Computed values

B2 RuAl [Pm-3m], -0.75% biaxial strain in the (110) plane; PET-MAD-S 1.6 (machine-learned potential); volume 13.1 Å³ per atom [measured: unstrained RuAl (Pm-3m): volume 13.39 Å³/atom (diffraction)]
Ga5B3N6As2 [P3m1]; MACE-MPA-0 (machine-learned potential); volume 12.0 Å³ per atom
Al2PSb [R3m], +2.25% uniaxial strain along [0001]; vdW-DF2; volume 27.0 Å³ per atom
CdMgSSe [R3m]; PBEsol; volume 25.3 Å³ per atom